MgVB₃O₇ (space group Cmme)
functional: PBE+U
lattice constant a: 7.867 Å
lattice constant b: 11.86 Å
lattice constant c: 4.550 Å

Zr5Ge3 (space group P63/mcm), +3% uniaxial strain along [0001], other dimensions held
functional: DFT-PBEsol
mean distance to the nearest neighbour: 2.771 Å
shortest distance from Ge to its first shell of neighbours: 2.741 Å
longest distance from Ge to its first shell of neighbours: 3.370 Å

La4Rh3 (space group I-43d), +0.5% biaxial strain in the (110) plane
functional: DFT-PBE
density of states within about 0.4 eV of the Fermi level: 0.584 states/eV per atom
energy relative to the unstrained cell: 0.258 meV/atom
mean in-plane stress, positive in tension: 0.377 GPa

Sr₂TiNbO₆ (space group P4/mmm)
functional: DFT-PBEsol
elastic constant C33: 360.2 GPa
elastic constant C44: 87.18 GPa
Poisson's ratio (Hill average): 0.264
longitudinal speed of sound in a polycrystal: 7.687 km/s
transverse speed of sound in a polycrystal: 4.355 km/s
elastic Debye temperature: 622.3 K

Pd₅CuSn₆ (space group P3̄m1)
functional: DFT-PBEsol
remark: without LO-TO splitting
highest zone-center phonon frequency: 217 cm-1

CdZn₂O₃ (space group Cm), uniaxial strain ∥ [010]: +2%
functional: DFT-PBEsol
lattice constant a: 12.29 Å
lattice constant b: 3.387 Å
lattice constant c: 7.906 Å
density: 6.103 g/cm³
mean distance to the nearest neighbour: 2.001 Å
shortest distance from Zn to its first shell of neighbours: 1.935 Å

SrTaSbO₆ (space group F4̄3m)
functional: DFT-PBEsol
formation energy: -2.46 eV/atom

Cr₃GaB₄ (space group Pmmm)
functional: PBE+rVV10L
volume: 8.7 Å³/atom

CaOsO₂Se (space group P4/mmm), under 3 GPa
functional: DFT (LDA)
computed band gap: 0.00 eV

NaLiTaNbO₆ (space group C2)
functional: DFT-PBE
remark: doubtful
hole mass (harmonic mean over directions): 2.190 m_e

beta-gallium monoselenide, under biaxial strain of -0.75% in the (0001) plane
functional: PBE+D3(BJ)
volume: 24.4 Å³/atom
measured: unstrained GaSe (P63/mmc): volume = 24.24 Å³/atom (diffraction)

layered LiNiO2 (space group R-3m), +0.8% biaxial strain in the (0001) plane
functional: DFT-PBEsol
net magnetic moment: 0.25 μB/atom

Si₃Ge₂Sn (space group Imm2)
functional: GFN1-xTB (tight binding)
volume: 24.3 Å³/atom

Pb₂HfTiO₆ (space group Fm3̄m), under biaxial strain of -0.75% in the (001) plane
functional: DFT-PBEsol
volume: 12.8 Å³/atom

Zn3InGaO6 (space group R3m), +2.4% biaxial strain in the (0001) plane
functional: DFT-PBEsol
computed band gap: 0.96 eV
measured: Zn3InGaO6 (amorphous): optical gap = 2.95 eV (298 K, nominal target composition, film Zn content differs, Tauc plot)

ordered Ge₀.₃₇₅Sn₀.₃₇₅Si₀.₂₅ (space group Cm), under 1.5 GPa
functional: PET-OMat-S (machine-learned potential)
volume: 28.1 Å³/atom

AgInOTe (space group P3m1)
functional: PBE+D3(BJ)
density of states within about 0.2 eV of the Fermi level: 0.429 states/eV per atom
mean Fermi velocity: 4.636 10⁵ m/s

InGaY₂N₄ (space group P4̄2m), under biaxial strain of -1.5% in the (100) plane
functional: SevenNet-0+D3(BJ) (machine-learned potential)
energy relative to the unstrained cell: 2.543 meV/atom
mean in-plane stress, positive in tension: -1.738 GPa

ordered W₀.₇₅Mo₀.₂₅S₂ (space group P6̄m2)
functional: DFT-r2SCAN
computed band gap: 0.95 eV
measured: W0.75Mo0.25S2 (alloy, P63/mmc): optical gap = 1.9 eV (1 layer, reflectance contrast at room temperature)

BaNCSCl (space group P2₁/m), +3% uniaxial deformation along [010], cell otherwise fixed
functional: HSE06@PBE
computed smallest direct gap: 5.452 eV

Ca2In2O5 (space group Ima2)
functional: DFT-PBE
density: 4.901 g/cm³
mean distance to the nearest neighbour: 2.149 Å
lattice constant a: 15.25 Å
lattice constant b: 5.943 Å
lattice constant c: 5.830 Å
mean distance from the Ca site to its 7 nearest neighbours: 2.578 Å

WMoP₂I₂ (space group Pmc2₁), under 1 GPa
functional: r2SCAN+D3(BJ)
computed band gap: 0.00 eV

CuGeO₂ (space group P4/nmm)
functional: DFT-HSE06
computed band gap: 0.00 eV

defect chalcopyrite zinc selenogallate (space group I4̄), under biaxial strain of +3% in the (001) plane
functional: DFT-PBE
lattice constant a: 5.799 Å
lattice constant c: 10.75 Å
density: 4.784 g/cm³
mean distance to the nearest neighbour: 2.468 Å
shortest distance from Zn to its first shell of neighbours: 2.524 Å
longest distance from Zn to its first shell of neighbours: 2.524 Å
measured: unstrained ZnGa2Se4 (defect chalcopyrite, I-4): a = 5.496, c = 10.99 Å (298 K, structure uncertain), density = 5.21 g/cm³ (structure assignment uncertain)